## Zr8N7 (P4/mmm, #123)
r²SCAN results
enthalpy of formation: -1.82 eV/atom

## rock-salt SnAs (Fm-3m)
r²SCAN results
enthalpy of formation: -0.05 eV/atom

## Li5Zn2Ni3In5O15 (C2)
HSE results
calculated band gap: 3.27 eV

## ScHfCAs (P63mc)
r²SCAN+rVV10 results
modulus of elasticity in shear: 81 GPa
elastic modulus: 207 GPa

## In2AgLiTe4 (P2221, #17)
r²SCAN results
cell volume per atom: 33.7 Å3/atom

## chalcopyrite BeCN2 (I-42d, #122), carriers: holes
a thermal average over PBEsol's bands (fitted to HSE06's) results
HSE06 hole conductivity mass m*_cond: 0.686 m₀

## Sn3RhCo3Ge3Te6 (R-3, #148)
HSE results
calculated band gap: 0.96 eV

## Th4N4S3 (Amm2, #38)
r²SCAN results
bulk modulus: 100 GPa

## Cu3TaPo4 (Fmm2, #42)
phonons at Γ and the response to a field (r²SCAN) results
ε_s (AMSET input): 11.9
effective polar phonon frequency in energy units: 12 meV

## MoSc7N8 (Cmmm, #65)
GGA-PBEsol results
cell volume per atom: 10.8 Å3/atom

## Ga2ZnGeN4 (P-42m, #111)
r²SCAN results
ion-clamped dielectric constant (r²SCAN): 5.62

## TiCuNa2O4 (P-1, #2)
HSE06, on the structure from r²SCAN+U, of the electrons alone, at long wavelengths results
refractive index (RI): 1.986
linear birefringence: 0.445

## CdZr3O (Pm-3m, #221)
r²SCAN results
magnetic moment per atom: 0.00 Bohr magnetons per atom

## Mn5TiO12 (C2/m)
HSE results
max. atomic moment: 2.54 μB
magnetization: 0.00 T
magnetic energy difference ΔE = E_other − E_FM (lowest-energy other order): -21 meV per magnetic atom

## Pd2HfS6 (P-3m1)
r²SCAN+rVV10, without spin-orbit coupling, at 300 K results
DOS effective mass of electrons m_de: 2.87 m₀
hole density-of-states effective mass: 3.23 m₀

## ordered Mg0.5Cd0.5O (R-3m, #166)
ensemble Monte Carlo (on r²SCAN's valleys corrected by HSE06) results
remark: still rising where the simulation ends
electron peak velocity v_peak: 2.71 10⁷ cm/s

## Ga (Ibam), no spin
r²SCAN results
theoretical density: 6.33 g cm⁻³
cohesion energy: 2.73 eV/atom
DOS at the Fermi level: 0.33 per eV per atom
experiment: Ga (Cmce): cohesive energy = 2.78 eV per atom (0 K); Ga (alpha (A11), Cmce): density = 5.91 g/cm³

## VPtO4 (C2/m, #12), temperature: 300, mass of: Pt, mass: 48.0
Boltzmann equation in the hybrid HSE06, with Pt's mass set to 48 results
remark: without scattering by spins
orientationally averaged κ_ph at T = 300 K from the BTE with HSE06 force constants and an artificial mass for one element: 28.53 W/m·K
largest principal value of the HSE06 BTE lattice thermal conductivity tensor at 300 K after mass substitution on one element: 49.73 W/m·K
smallest eigenvalue of κ_lat (HSE06, phonon BTE, T = 300 K, one element's mass altered): 13.34 W/m·K
κ_ph along the most conductive direction divided by κ_ph along the least conductive at 300 K (Peierls–Boltzmann equation, HSE06, one element's mass artificially changed): 3.73
directionally averaged lattice thermal conductivity of the isotopically pure crystal at 300 K from the Boltzmann transport equation using HSE06, with an altered atomic mass for one element: 28.57 W/m·K
lattice thermal conductivity along the a axis at 300 K from the Boltzmann transport equation using HSE06, with the mass of one element altered: 22.36 W/m·K

## BiInO2 (Cmcm)
r²SCAN+rVV10, with independent particles results
imaginary part of the film's refractive index at 193 nm: 1.02
film n at 193 nm: 1.50

## MoCaBa2O6 (I4/m, #87)
r²SCAN+U results
cell volume per atom: 14.8 Å3/atom
experiment: MoCaBa2O6 (Fm-3m): volume = 14.71 Å³/atom (diffraction)

## AlBiBa2Te3Se2 (Cmc21, #36)
r²SCAN results
bulk modulus: 33 GPa

## Sc4CON2 (P4/mmm, #123)
r²SCAN results
cell volume per atom: 11.7 Å3/atom

## BaSr2As2O8 (R-3m, #166)
HSE results
calculated band gap: 6.10 eV

## RaSiO3 (P-1, #2)
DD-r²SCANH with spin-orbit coupling results
calculated band gap: 7.22 eV